First-principles data

BeMnO2 (space group Pna2_1, no. 33) | r²SCAN+U | volume: 9.6 Å³ per atom
LiPtSn4 (space group I4/mcm) | r²SCAN | volume: 22.0 Å³ per atom
K4MnAsCl3 (space group P4/nmm) | PBE | volume: 30.1 Å³ per atom
K2NaCrF6 (space group P4/mmm, no. 123) | r²SCAN+U | volume: 14.1 Å³ per atom [observed: K2NaCrF6 (Fm-3m): volume 14.17 Å³/atom (293 K, diffraction)]
Ba2LaNbO6 (space group C2/m, no. 12) | PBE | volume: 16.4 Å³ per atom [observed: volume 16.10 Å³/atom (diffraction)]
Ag2Y2MgTe5 (space group R3m, no. 160) | r²SCAN+rVV10 | volume: 31.7 Å³ per atom
Bi4Te3Se3 (space group R3m) | r²SCAN+rVV10 | volume: 32.0 Å³ per atom
Ru2O5 (space group C2/c, no. 15) | r²SCAN+rVV10 | volume: 10.4 Å³ per atom